Computed values

With r2SCAN meta-GGA, we obtain for Li₈Cu₃Co₂O₁₀ (space group Cm) a largest on-site spin moment of 1.780 μ_B.

Calculations on Na4CrF7 (space group F-43m) with PBE+U yield a largest on-site spin moment of 2.920 μ_B.

Calculations on LaVO₂S (space group P4/mmm) (8 GPa) with DFT (PBEsol) (remark: doubtful) yield a largest on-site spin moment of 0.319 μ_B.

Calculations on rutile-type nickel fluoride ((001) in-plane biaxial strain of +1.6%, no out-of-plane cell relaxation) with PBE+U yield a largest on-site spin moment of 1.774 μ_B. Experimentally, unstrained NiF2 (rutile with small orthorhombic distortion below TN, P42/mnm) has an ordered moment of 1.96 μB (single crystal, for Ni, 10 K, high-energy nonresonant magnetic x-ray diffraction).

Calculations on Sr₂NiSn₃O₉ (space group Fmm2) with r2SCAN meta-GGA yield a largest on-site spin moment of 1.660 μ_B.

Calculations on CsCoSiO₄ (space group Pna2₁) with r2SCAN meta-GGA yield a largest on-site spin moment of 3.010 μ_B.

Calculations on LiFeS₂O₈ (space group C2/m) with HSEsol yield a largest on-site spin moment of 4.278 μ_B. When LiFeS2O8 (P21/c) is measured, the ordered moment is 4.33 μB (for Fe, 1.85 K, neutron powder diffraction).

With PBEsol+U, we obtain for K₂MnPI (space group Ima2) (FM state) a largest on-site spin moment of 4.493 μ_B.

With r2SCAN meta-GGA, we obtain for trirutile Cr2WO6 (space group P42/mnm) a largest on-site spin moment of 2.870 μ_B. In experiments on it, the ordered moment is 2.14 μB (for Cr, 4.2 K).

With DFT-LDA, we obtain for MnPS3 (space group C2/m) (+3% biaxial strain in the (001) plane) a largest on-site spin moment of 4.050 μ_B. Measurements on unstrained MnPS3 (C2/m) find an ordered moment of 4.43 μB (for Mn, by neutron diffraction).

Calculations on Mn2HfTiO6 (space group R3) (+0.5% biaxial strain in the (0001) plane) with DFT (PBEsol) yield a largest on-site spin moment of 4.518 μ_B.

With DFT (PBEsol), we obtain for Li₃MoF₆ (space group Fm-3m) (15 GPa) a largest on-site spin moment of 2.445 μ_B.

With r2SCAN meta-GGA, we obtain for Y₂MnFeO₆ (space group P2₁/c) a largest on-site spin moment of 4.030 μ_B.

Calculations on a 2D form of VMoO₅ (vanadyl molybdate) (+2% in-plane uniaxial strain perpendicular to the shortest lattice vector, other dimensions fixed) with HSE03 (remark: doubtful) yield a largest on-site spin moment of 0.648 μ_B.

Calculations on TlCoO₂ (space group Pna2₁) with r2SCAN meta-GGA yield a largest on-site spin moment of 2.630 μ_B.

With r2SCAN meta-GGA, we obtain for MnAlF₅ (space group Cmcm) a largest on-site spin moment of 4.640 μ_B. When MnAlF5 (phase not stated) is measured, the ordered moment is 4.05 μB (for Mn, 1.2 K).

Calculations on CrF₃ (chromium(III) fluoride) (space group R-3c) (+2.4% isotropic strain within the (0001) plane) with PBEsol+U yield a largest on-site spin moment of 2.860 μ_B. In experiments on unstrained CrF3 (R-3c), the ordered moment is 3 μB (for Cr, 4.2 K).

Calculations on Pb₂VReO₆ (space group C2/m) with PBE+U yield a largest on-site spin moment of 2.390 μ_B.

With r2SCAN meta-GGA, we obtain for BaYNiF₇ (space group C2/c) a largest on-site spin moment of 1.760 μ_B.

With DFT (PBE), we obtain for cubic rubidium manganese fluoride a largest on-site spin moment of 4.409 μ_B.

Calculations on BaCuF₄ (space group Cmc2₁) with DFT (PBE) yield a largest on-site spin moment of 0.724 μ_B.

With PBE+U, we obtain for MoCrO₃F₂ (space group P2₁/m) a largest on-site spin moment of 3.730 μ_B.

With HSE06 hybrid DFT, we obtain for MnFeO₃ (space group R3c) (remark: not the ground state) a largest on-site spin moment of 4.183 μ_B.

With r2SCAN meta-GGA, we obtain for Co₃TeO₆ (tricobalt tellurate) (space group P-1) a largest on-site spin moment of 2.680 μ_B. As measured, Co3TeO6 (R3) has an ordered moment of 2.87 μB (for Co, 1.5 K, neutron powder diffraction).

With DFT (PBE), we obtain for NiZrF₆ (space group Fm-3m) a largest on-site spin moment of 1.735 μ_B.

Calculations on CoSb2O4 (space group P42/mbc) with r2SCAN meta-GGA yield a largest on-site spin moment of 2.573 μ_B. As measured, it has an ordered moment of 3.73 μB (for Co).

Calculations on Pr₂O₃ (praseodymium(III) oxide) (space group P-3m1) (under uniaxial strain of -1% in the [0001] direction) with MS2 yield a largest on-site spin moment of 1.886 μ_B.

Calculations on Rb6MnFeO5 (space group Cm) with r2SCAN meta-GGA yield a largest on-site spin moment of 4.250 μ_B.

Calculations on AgCuVF₆ (space group P4₂nm) with PBE+U yield a largest on-site spin moment of 1.840 μ_B.

With WC, we obtain for cadmium chromium selenide spinel (under uniaxial strain of +1% in the [111] direction) a largest on-site spin moment of 3.248 μ_B.

With DFT (PBE), we obtain for TiVO4 (space group I-4m2) a largest on-site spin moment of 0.977 μ_B.

With DFT (PBEsol), we obtain for V₂GeO₄F₂ (space group Pnma) (-1% isotropic strain within the (100) plane) a largest on-site spin moment of 1.455 μ_B, a strain energy per atom of 1.033 meV atom⁻¹ and a mean in-plane normal stress in the tension-positive convention of -1.597 GPa.